Simulation summary

DFT-r2SCAN run on BeMn3LuSi [P-6m2] finished: volume = 14.9 Å³ per atom
r²SCAN+rVV10 run on K2CsSb [Fm-3m] finished: volume = 39.0 Å³ per atom
rev-vdW-DF2 run on HgICl [Cm] finished: volume = 34.8 Å³ per atom
DFT-r2SCAN run on AgO [I41/acd] finished: volume = 13.1 Å³ per atom [experiment: AgO (C2/c): volume = 13.33 Å³/atom (diffraction)]
r²SCAN+rVV10 run on Sn3S4 [R-3m] finished: volume = 26.1 Å³ per atom
DFT-PBEsol run on Ca3YB3O9 [Cm] finished: volume = 12.0 Å³ per atom
r²SCAN+rVV10 run on Ga2Cu2Te3S [Pc] finished: volume = 24.6 Å³ per atom
DFT-r2SCAN run on Ga2ZnZr [P4/mmm] finished: volume = 16.6 Å³ per atom
r²SCAN+rVV10 run on SnK2Cl6 [R-3] finished: volume = 26.9 Å³ per atom [experiment: SnK2Cl6 (P4/mnc): volume = 27.61 Å³/atom (diffraction)]
DFT-r2SCAN run on La2AsH3 [P-3m1] finished: volume = 17.0 Å³ per atom
r²SCAN+D4 run on Nb2Se [P4/nmm] finished: volume = 19.2 Å³ per atom [experiment: Nb2Se (C2/m): volume = 18.51 Å³/atom (diffraction)]
DFT-r2SCAN run on TiHfNBr2 [P3m1] finished: volume = 18.7 Å³ per atom
r²SCAN+rVV10 run on Zn8Sc3Li [Pmmm] finished: volume = 16.5 Å³ per atom
r²SCAN+rVV10 run on CuZrSi [Pnma] finished: volume = 15.3 Å³ per atom
r²SCAN+rVV10 run on Na2CsAsS4 [I-42m] finished: volume = 27.7 Å³ per atom
DFT-r2SCAN run on Al5IrMg3 [P-62m] finished: volume = 17.2 Å³ per atom